crystal & symmetry & system & method & remark & result & experiment \\
\hline
Pt₇Cu & Fm3̄m, #225 & +2% strain applied along the [111] axis & MN15-L & - & electronic DOS in a window of about ±0.2 eV centered on the Fermi energy 1.258 states/eV per atom & - \\
thortveitite-type In₂Si₂O₇ & - & P = 10 GPa & MACE-MPA-0+D3(BJ) (machine-learned potential) & - & cell volume per atom 11.5 Å³ per atom & In2Si2O7 (C2/m) at ambient pressure: volume 11.89 Å³/atom (300 K, diffraction) \\
Cd₅HgSTe₅ & Pmm2, #25 & - & Stillinger-Weber (force field) & - & cell volume per atom 32.3 Å³ per atom & - \\
SnGe₂O₆ & P3̄1m, #162 & - & DFT (PBEsol) & without LO-TO splitting & highest optical phonon frequency at Γ 718 cm-1 & - \\
BaIn₄Sb₂ & C2/m, #12 & [001]–[010] shear strain: +2.25% & hybrid DFT (HSE06) & - & computed E_gap 0.00 eV & - \\
BaCaAg₂As₂ & P3̄m1, #164 & -1.5% strain applied along the [112̄0] axis & GW (G0W0@HSE06) & - & computed E_g (direct) 0.460 eV & - \\
Mn₂NiMoO₆ & R3, #146 & - & optB88-vdW & doubtful & heat of formation -1.79 eV/atom & - \\
Ni6Ag2SnPb11 & Pm & - & DFT (LDA) & - & computed E_gap 0.00 eV & - \\
HfIrNi & Cmcm, #63 & - & DFT (r2SCAN) & - & cell volume per atom 15.6 Å³ per atom & - \\
Sc₄Te₃Se & Cmmm, #65 & ordered, space group Imma, 42% unlike pairs & MS-B86bl & doubtful: it includes the strain energy of another functional's geometry & ΔE relative to the Cmmm configuration -0.478 meV per atom & - \\
In₈As₇Sb & P4̄m2, #115 & +3.6% (001) biaxial strain & hybrid DFT (HSE06) & - & cell volume per atom 30.2 Å³ per atom & - \\
Co2NiAl4 & R-3m & - & DFT (PBEsol) & - & cell volume per atom 12.7 Å³ per atom & - \\
TaNb₂W₄Ru & R3̄m, #166 & - & DFT (r2SCAN) & - & electronic DOS in a window of about ±0.2 eV centered on the Fermi energy 0.529 states/eV per atom; Voigt–Reuss–Hill shear modulus 114.8 GPa; modulus of elasticity (Hill average) 300.9 GPa; elastic stiffness c11 408.4 GPa; elastic stiffness c12 185.3 GPa; elastic stiffness c13 191.6 GPa & - \\
CaMgGe & P-62m & +2.4% uniaxial strain along [0001], other dimensions held & SOGGA11 & - & computed E_gap 0.18 eV & - \\
Y₈C₂BiSb₃ & Amm2, #38 & - & DFT (PBEsol) & - & computed E_gap 0.00 eV & - \\
LiIn₃P₂Te₂ & P4̄m2, #115 & - & DFT (PBEsol) & - & Debye temperature Θ_D from the average sound velocity 200.0 K & - \\
Ta₂PdSb₃ & P4̄m2, #115 & - & DFT (LDA) & - & electronic DOS in a window of about ±0.2 eV centered on the Fermi energy 0.648 states/eV per atom & - \\
V2CrRuN4 & P3m1 & -3.6% uniaxial strain along [1-100], other dimensions held & DFT (LDA) & - & electronic DOS in a window of about ±0.2 eV centered on the Fermi energy 0.587 states/eV per atom & - \\
NbNi & Pmma & -1.2% uniaxial strain along [001] & DFT (PBEsol) & - & cell volume per atom 13.7 Å³ per atom & - \\
chalcopyrite AgGaTe₂ & - & +1% axial strain along [110] at fixed cross-section & CHGNet 0.3.0 (machine-learned potential) & doubtful: it relaxed to a cell whose proportions differ from the given one's by over 8% & total energy per atom referenced to zero strain 0.481 meV per atom; uniaxial stress (+ tensile, − compressive) 0.500 GPa & - \\
MnAg2 & C2/m & - & DFT (PBEsol) & - & cell volume per atom 15.8 Å³ per atom & - \\
In₃GaSe₄ & P3m1, #156 & -0.8% strain applied along the [112̄0] axis & PBE0@PBE & - & computed E_g (direct) 1.746 eV & - \\
BaCdTiSe₄ & P2₁/m, #11 & - & DFT (PBEsol) & - & heat of formation -1.12 eV/atom & - \\
MgGeS₂ & P4/mmm, #123 & - & DFT (PBEsol) & - & heat of formation -0.87 eV/atom & - \\
Hg₃Zn₃Se₄Te₂ & P3m1, #156 & - & SOGGA & - & cell volume per atom 27.0 Å³ per atom & - \\
Cd5SSeTe3 & R3m & - & Stillinger-Weber (force field) & - & B_0 48 GPa & - \\
In₃BP₄ & R3m, #160 & - & GFN1-xTB (tight binding) & - & cell volume per atom 23.1 Å³ per atom & - \\
MnFe2Ni8 & C2/m & +2.4% uniaxial strain along [100] & DFT (r2SCAN) & - & net magnetic moment μ 1.34 μB/atom & - \\
Cu₃Al₂GaSe₆ & C2, #5 & - & PET-OMat-S+D3(BJ) (machine-learned potential) & - & B_0 38 GPa & - \\
HfSTe & Aem2, #39 & - & r2SCAN+D3(BJ) & doubtful: the gap is so narrow that the bands may be crossed or inverted & computed E_gap 0.05 eV & - \\
PdAuAg₂In₆ & P2, #3 & same cell size and shape as PdAuAg₂Sn₆ & SCAN & - & electronic DOS in a window of about ±0.2 eV centered on the Fermi energy 0.384 states/eV per atom & - \\
PdAu₃Ga₆ & P3m1, #156 & P = 4 GPa & DFT (PBEsol) & - & cell volume per atom 17.6 Å³ per atom & - \\